Simulation summary

When Cd3Nb (Pm-3m) is calculated with PET-OMat-S (machine-learned potential), the bulk modulus B is 107 GPa.

We ran mBJ on PbS (P63/mmc) and found that its reciprocal of the direction-averaged inverse hole effective mass is 0.365 m_0. Experiment gives PbS (Fm-3m) a hole mass of 0.1 m_e (approximate).

We ran PBEsol on GeSn7 (P-43m) and found that its volume is 33.5 A^3/atom.

We ran PBE+D3(BJ) on WSSe (R3m) (+1.5% biaxial strain in the (0001) plane) and found that its lowest ω_opt(Γ) (< 0 if imaginary) is 199.4 1/cm.

We ran PBE on Mo2N3W (P63/mmc) (at 2.5 gigapascals) and found that its volume is 10.0 A^3/atom.

When AsGa (F-43m) (lattice fixed to that of GaP) is calculated with PBE (remark: doubtful), the low-frequency dielectric constant is 13.7. Measurements on unstrained AsGa (zincblende, F-43m) find a static permittivity of 13.2 (300 K).

When Cd5Pd5Sr2 (P-6m2) is calculated with PBE, the density of states within about 0.4 eV of the Fermi energy is 0.413 states/eV per atom.

When 2H-Se2W (P63/mmc) (-1.6% (0001) biaxial strain) is calculated with HSE06@PBE, the calculated minimum direct band gap is 2.323 eV. As measured, unstrained Se2W (P63/mmc) has a smallest direct gap of 1.62 eV (300 K, piezoreflectance).